- orthorhombic Cs$_2$HgCl (Cmcm, No. 63): PET-OMat-S (machine-learned potential) (remark: without LO-TO splitting) top zone-centre optical mode 100 cm^-1
- Nb2WMo (Pmmm): r2SCAN calculated energy gap 0.00 eV
- ScVB4 (P6/mmm): OFR2 volume 8.8 Å^3/atom
- cubic MoSi (Pm$\bar{3}$m, No. 221): MS2 density of states N(E) averaged over approximately E$_F$ ± 0.2 eV 1.171 states/eV per atom, average Fermi velocity 4.373 10⁵ m/s
- tetragonal CuIn$_2$AsSe$_2$ (I$\bar{4}$m2, No. 119), -3% (001) biaxial strain: BEEF-vdW volume 26.8 Å^3/atom
- rhombohedral ScInAl$_2$N$_4$ (R$\bar{3}$m, No. 166), under an applied pressure of 7.5 GPa: SCAN volume 9.8 Å^3/atom
- tetragonal YSeF (P4/nmm, No. 129): PBEsol volume 17.2 Å^3/atom; vs measured: YSeF (Pnma): volume = 21.28 Å³/atom (diffraction)
- cubic ZrRuFeGe (F$\bar{4}$3m, No. 216): PBEsol Hill shear modulus 95.37 GPa, Hill Young's modulus E$_H$ 249.4 GPa, elastic modulus C$_{11}$ 359.5 GPa, elastic modulus C$_{12}$ 144.4 GPa, elastic modulus C$_{44}$ 88.03 GPa, Hill-averaged Poisson ratio 0.308
- hexagonal YFI$_2$ (P6$_3$/mmc, No. 194): rVV10 lowest optical-branch frequency at the BZ center (negative for an imaginary mode) 17.36 cm^-1
- ScHOSe (P21/m), on the lattice of YHOSe: HISS calculated lowest direct bandgap 3.429 eV
- rhombohedral Zn$_4$S$_3$Te (R3m, No. 160): PET-OMAD-S (machine-learned potential) lowest optical-branch frequency at the BZ center (negative for an imaginary mode) 39.73 cm^-1
- orthorhombic Mo$_3$W$_5$ (Cmmm, No. 65), fixed Ta$_3$W$_5$ cell: PBEsol electron-phonon coupling constant λ 0.343, electron mean free path λ (300 K) 13.29 nm
- Sr3LaY3O9 (R3): r²SCAN+D3(BJ)-ATM (remark: doubtful: it includes the strain energy of another functional's geometry) formation energy per atom -3.47 eV/atom
- PbZn3Se2Te2 (Cm): r2SCAN average ε$_∞$ 8.442, directionally averaged long-wavelength refractive index 2.905
- NaPtO6I (P312): PBEsol calculated lowest direct bandgap 2.117 eV
- ScTlSnBr6 (P312): HSE06 calculated energy gap 3.50 eV
- tetragonal Ag$_2$InBS$_4$ (I$\bar{4}$, No. 82), under biaxial strain of +3% in the (001) plane, other dimensions fixed: r2SCAN lowest optical-branch frequency at the BZ center (negative for an imaginary mode) 32.03 cm^-1, average ε$_∞$ 6.778, directionally averaged long-wavelength refractive index 2.603
- trigonal ZnGa$_2$SiO$_6$ (P$\bar{3}$m1, No. 164), fixed ZnGa$_2$GeO$_6$ cell: r²SCAN+D3(BJ) average nearest-neighbor distance 1.867 angstrom, average distance from the Si site to its 6 nearest neighbors 1.917 angstrom
- monoclinic CaAuO$_2$ (C2/m, No. 12): r²SCAN+D3(BJ)-ATM total (electronic + ionic) dielectric constant 16.0
- cubic Ca$_2$AlTaO$_6$ (Fm$\bar{3}$m, No. 225): GAM volume 11.6 Å^3/atom
- tetragonal Li$_2$Be$_2$PAs (P4mm, No. 99): PBEsol calculated lowest direct bandgap 1.383 eV
- rhombohedral Y$_2$VCu$_3$ (R$\bar{3}$m, No. 166): HSE12s calculated energy gap 0.00 eV
- alpha-BeO, under biaxial strain of +1.5% in the (11$\bar{2}$0) plane, other dimensions fixed: PET-MAD-S 1.6+D3(BJ) (machine-learned potential) strain energy 5.067 meV atom⁻¹, ⟨σ$_∥$⟩ (tension positive) 7.825 GPa
- triclinic Co$_4$SbAs$_3$S$_4$ (P1, No. 1): r²SCAN+rVV10 volume 14.8 Å^3/atom